hexagonal close-packed palladium, applied [1-100]–[0001] shear of +6.75%
functional: r²SCAN
remark: without LO-TO splitting
highest phonon wavenumber at q = 0 (without LO–TO splitting): 217 cm⁻¹

rhombohedral Bi2Te2S (R3m, no. 160)
functional: PBE+D3(BJ)
remark: without LO-TO splitting
highest phonon wavenumber at q = 0 (without LO–TO splitting): 199 cm⁻¹

cubic PbTiO3 (Pm-3m), on the lattice of BaTiO3
functional: GGA-PBEsol
remark: without LO-TO splitting
highest phonon wavenumber at q = 0 (without LO–TO splitting): 442 cm⁻¹
experimental value: unstrained PbTiO3 (tetragonal perovskite, P4mm): highest zone-centre phonon 626.8 cm⁻¹ (ceramic, 300 K, unpolarised Raman)

3C-silicon carbide, ε_biax = +1% in the (001) plane, all other strains zero
functional: GGA-PBE
remark: without LO-TO splitting
highest phonon wavenumber at q = 0 (without LO–TO splitting): 758 cm⁻¹
experimental value: unstrained SiC (3C (zinc blende), F-43m): highest zone-centre phonon 797.5 cm⁻¹ (292 K, FTIR reflectance)

monoclinic ordered Ge0.25Si0.75 (P21/m, no. 11), P = 1.5 GPa
functional: GFN1-xTB (tight binding)
remark: without LO-TO splitting
highest phonon wavenumber at q = 0 (without LO–TO splitting): 459 cm⁻¹
experimental value: Ge0.25Si0.75 (diamond-type random alloy, Fd-3m): highest zone-centre phonon 502 cm⁻¹ (film, 300 K, Raman scattering)

cubic Mo2NbNi (Fm-3m, no. 225)
functional: GGA-PBE
remark: without LO-TO splitting
highest phonon wavenumber at q = 0 (without LO–TO splitting): 224 cm⁻¹

cubic Fe3Mn (Pm-3m, no. 221)
functional: MEAM (force field)
remark: without LO-TO splitting
highest phonon wavenumber at q = 0 (without LO–TO splitting): 218 cm⁻¹

trigonal MgGe2ZrO5 (P3m1, no. 156), ε_biax = +1.5% in the (0001) plane, all other strains zero
functional: rVV10
remark: without LO-TO splitting
highest phonon wavenumber at q = 0 (without LO–TO splitting): 629 cm⁻¹

trigonal Al2Ga (P-3m1, no. 164)
functional: GGA-PBEsol
remark: without LO-TO splitting
highest phonon wavenumber at q = 0 (without LO–TO splitting): 272 cm⁻¹

trigonal Zn2MgO3 (P3m1, no. 156), +1.5% biaxial strain parallel to (0001)
functional: vdW-DF-cx
remark: without LO-TO splitting
highest phonon wavenumber at q = 0 (without LO–TO splitting): 576 cm⁻¹

rock-salt tin antimonide, +1.6% biaxial strain parallel to (001)
functional: PBE+D3(BJ)
remark: without LO-TO splitting
highest phonon wavenumber at q = 0 (without LO–TO splitting): 95 cm⁻¹

hexagonal ordered W0.5Mo0.5Se2 (P-6m2, no. 187), ε_biax = +2% in the (0001) plane, all other strains zero
functional: PBE+D3(BJ)
remark: without LO-TO splitting
highest phonon wavenumber at q = 0 (without LO–TO splitting): 342 cm⁻¹

AlB2-type yttrium diboride, +1% biaxial strain parallel to (0001)
functional: PET-MAD-S 1.6 (machine-learned potential)
remark: without LO-TO splitting
highest phonon wavenumber at q = 0 (without LO–TO splitting): 566 cm⁻¹

rhombohedral magnesium germanium nitride (R3m, no. 160)
functional: PW91
remark: without LO-TO splitting
highest phonon wavenumber at q = 0 (without LO–TO splitting): 776 cm⁻¹

orthorhombic AlIn2P2Sb (Imm2, no. 44), +1.5% biaxial strain parallel to (100)
functional: GGA-PBEsol
remark: without LO-TO splitting
highest phonon wavenumber at q = 0 (without LO–TO splitting): 362 cm⁻¹

orthorhombic MoTa (Cmmm, no. 65), applied [100]–[010] shear of +2.4%
functional: PET-MAD-S 1.6 (machine-learned potential)
remark: without LO-TO splitting
highest phonon wavenumber at q = 0 (without LO–TO splitting): 186 cm⁻¹

trigonal ordered InSe0.75S0.25 (P3m1, no. 156)
functional: PBE+D3
remark: without LO-TO splitting
highest phonon wavenumber at q = 0 (without LO–TO splitting): 261 cm⁻¹

cubic GaCu2Ag (F-43m, no. 216)
functional: MACE-MPA-0 (machine-learned potential)
remark: without LO-TO splitting
highest phonon wavenumber at q = 0 (without LO–TO splitting): 173 cm⁻¹

epsilon-indium monoselenide, -1.6% biaxial strain parallel to (0001)
functional: DFT-LDA
remark: without LO-TO splitting
highest phonon wavenumber at q = 0 (without LO–TO splitting): 237 cm⁻¹
experimental value: unstrained InSe (P-6m2): highest zone-centre phonon 226 cm⁻¹ (Raman scattering)

AlSb (Pmmn), +1.6% biaxial strain in the (100) plane
functional: GGA-PBE
remark: without LO-TO splitting
highest phonon wavenumber at q = 0 (without LO–TO splitting): 189 cm⁻¹
experimental value: unstrained AlSb (F-43m): highest zone-centre phonon 319 cm⁻¹ (infrared reststrahlen reflectivity)

PbFI, two-dimensional structure
functional: GGA-PBE
remark: without LO-TO splitting
highest phonon wavenumber at q = 0 (without LO–TO splitting): 317 cm⁻¹

BaSrHf2O6 (Fm-3m)
functional: MACE-MPA-0+D3(BJ) (machine-learned potential)
remark: without LO-TO splitting
highest phonon wavenumber at q = 0 (without LO–TO splitting): 815 cm⁻¹

AgCu2Al (R3m)
functional: EAM (force field)
remark: without LO-TO splitting
highest phonon wavenumber at q = 0 (without LO–TO splitting): 269 cm⁻¹

tetragonal ScMgKN2 (P-4m2, no. 115), +0.8% strain applied along the [001] axis
functional: PBE+rVV10L
remark: without LO-TO splitting
highest phonon wavenumber at q = 0 (without LO–TO splitting): 493 cm⁻¹

hexagonal ZnKP (P63/mmc, no. 194), ε_biax = +2% in the (0001) plane, all other strains zero
functional: PET-OMat-S+D3(BJ) (machine-learned potential)
remark: without LO-TO splitting
highest phonon wavenumber at q = 0 (without LO–TO splitting): 293 cm⁻¹

HgZn2SeTe2 (P3m1), -1.2% biaxial strain in the (0001) plane
functional: PET-OMat-S (machine-learned potential)
remark: without LO-TO splitting
highest phonon wavenumber at q = 0 (without LO–TO splitting): 202 cm⁻¹

trigonal Cd3S2Se (P3m1, no. 156), -3% biaxial strain parallel to (0001)
functional: PET-MAD-S 1.6+D3(BJ) (machine-learned potential)
remark: without LO-TO splitting
highest phonon wavenumber at q = 0 (without LO–TO splitting): 313 cm⁻¹

tetragonal LiBGeO4 (I-4, no. 82), +2.4% biaxial strain parallel to (001)
functional: SevenNet-0 (machine-learned potential)
remark: without LO-TO splitting
highest phonon wavenumber at q = 0 (without LO–TO splitting): 860 cm⁻¹

PbZrO3 (P4mm)
functional: GGA-PBEsol
remark: without LO-TO splitting
highest phonon wavenumber at q = 0 (without LO–TO splitting): 554 cm⁻¹

CdBe5S3Te3 (P3m1)
functional: PET-OMAD-S (machine-learned potential)
remark: without LO-TO splitting
highest phonon wavenumber at q = 0 (without LO–TO splitting): 607 cm⁻¹

CsIn4Se3 (P4/mmm)
functional: PET-OMAD-S (machine-learned potential)
remark: without LO-TO splitting
highest phonon wavenumber at q = 0 (without LO–TO splitting): 124 cm⁻¹

rhombohedral Al5Ni (R-3c, no. 167)
functional: EAM (force field)
remark: without LO-TO splitting
highest phonon wavenumber at q = 0 (without LO–TO splitting): 400 cm⁻¹